Simulation summary

Nb2CoIrNi8 (space group P-4m2) was studied in r2SCAN meta-GGA, where its unit cell dimension a equals 4.661 Å, its unit-cell edge length c equals 6.588 Å, its volumetric mass density equals 10.52 g/cc and its mean NN distance equals 2.446 Å.
trigonal Mn6O (space group P-31m, No. 162) (-2.25% [11-20] uniaxial strain) was studied in CHGNet 0.3.0 (machine-learned potential) (remark: doubtful: it relaxed to a cell whose proportions differ from the given one's by over 8%), where its volume per atom equals 10.2 Å³/atom.
Within HSE06 hybrid DFT, trigonal Al3As3B5Sb5 (space group P3m1, No. 156) (remark: doubtful: it includes the strain energy of another functional's geometry) is found to have a formation energy of 0.21 eV/atom.
rhombohedral As3BiGa5N (space group R3m, No. 160) was studied in WC (remark: doubtful: it includes the strain energy of another functional's geometry), where its formation energy equals -0.08 eV/atom.
zinc-blende CdS (space group F-43m, No. 216) (+3% [110] uniaxial strain) was studied in HSE06 hybrid DFT, where its me* equals 0.17 m_e. In the lab, unstrained CdS (hexagonal, P63mc) shows an electron mass of 0.21 m_e.
ZnHgSSe (space group P3m1) (-3% biaxial strain in the (10-10) plane) was studied in M11, where its computed E_gap equals 5.57 eV.
Within r2SCAN meta-GGA, Cu3AlTe4 (space group I-42m) (+2% uniaxial strain along [001]) is found to have a density of electronic states g(E) within roughly 0.2 eV on either side of the Fermi level of 0.594 states/eV per atom.
Within HSE06 hybrid DFT, trigonal Br4I2Sn3 (space group P-3m1, No. 164) ((0001) biaxial strain, ε = -1%) is found to have a computed E_gap of 2.62 eV.
Within MACE-MPA-0 (machine-learned potential), BaIr (space group Cmcm) is found to have a formation energy of -0.19 eV/atom.
cubic Te2Ti (space group Pa-3, No. 205) was studied in rev-vdW-DF2, where its bulk modulus equals 69 GPa. Experiment gives Te2Ti (1T, CdI2-type trigonal, P-3m1) a bulk modulus of 28.6 GPa (powder, high-pressure synchrotron XRD).
Within mBJ, monoclinic Li8O16Se3Te (space group P2, No. 3) is found to have a me* of 1.23 m_e.
cubic InLiNbRh (space group F-43m, No. 216) was studied in rSCAN, where its formation energy equals -0.44 eV/atom.
triclinic C8H9IN2O3 (space group P-1, No. 2) was studied in r²SCAN+D3(BJ) (remark: doubtful), where its harmonic mean of the directional hole effective masses equals 3.962 m_e.
Within DFT (PBEsol), monoclinic Pt2S8SnTi (space group C2/m, No. 12) is found to have a me* of 0.36 m_e.
Within MACE-MPA-0 (machine-learned potential), tetragonal Al5CuTi4 (space group P4/mmm, No. 123) is found to have a C44 of 106.0 GPa, a Poisson's ratio νH in the Hill approximation of 0.277, an aggregate compressional wave velocity VP of 7.202 km s⁻¹, a shear sound speed (polycrystalline) of 4.000 km s⁻¹ and a θD^el of 531.8 K.
Within HSE06 hybrid DFT, rhombohedral Ru2Ta3 (space group R-3m, No. 166) is found to have a computed E_gap of 0.00 eV.
SrMoWS6 (space group C2) was studied in HSE06 hybrid DFT, where its volume per atom equals 23.6 Å³/atom.
orthorhombic CuPtRhTi (space group Pmmm, No. 47) (under an applied pressure of 3 GPa) was studied in SG4, where its volume per atom equals 13.4 Å³/atom.
monoclinic CoH6KPb (space group Cm, No. 8) was studied in DFT-LDA (remark: doubtful: it includes the strain energy of another functional's geometry), where its formation energy equals -0.23 eV/atom.
Cu2CoSe3 (space group Pmmn) was studied in SCAN, where its density of electronic states g(E) within roughly 0.4 eV on either side of the Fermi level equals 0.490 states/eV per atom.
rhombohedral Mg3O8V2Zn (space group R-3m, No. 166) (-2.4% [0001] uniaxial strain) was studied in MACE-MPA-0 (machine-learned potential), where its volume per atom equals 10.8 Å³/atom.
Within HSE06 hybrid DFT, rhombohedral Ba2LaO6Ta (space group R-3, No. 148) is found to have a volume per atom of 16.1 Å³/atom.
Within DFT-LDA, tetragonal AlCFe2Pt (space group P4/mmm, No. 123) is found to have a density of electronic states g(E) within roughly 0.2 eV on either side of the Fermi level of 0.903 states/eV per atom, a DOS spin polarization near EF of -43.60 % and a largest on-site spin moment of 0.609 μ_B.
Within r²SCAN+D3(BJ)-ATM+SOC, tetragonal CdMgRh8Si2Zn4 (space group I4/mmm, No. 139) (strained +4.5% in shear between [001] and [100]) is found to have a density of electronic states g(E) within roughly 0.4 eV on either side of the Fermi level of 0.318 states/eV per atom.